{"compound": "strontium dioxide", "space_group": "Pa-3", "observed": "SrO2 (I4/mmm): volume = 13.76 Å³/atom (diffraction), formation enthalpy = -633.6 kJ/mol (298 K, Kubaschewski thermochemical tables)", "method": "a learned potential, on a structure that the potential relaxed and DFT didn't", "V_MLIP (MLIP-relaxed geometry, not DFT-relaxed) [Å³ per atom]": 15.76, "energy of formation ΔEf from a machine-learned interatomic potential at the geometry optimized with that potential rather than DFT [eV per atom]": -2.107, "MLIP energy above competing phases (MLIP-relaxed structure, no DFT relaxation) [meV per atom]": 108}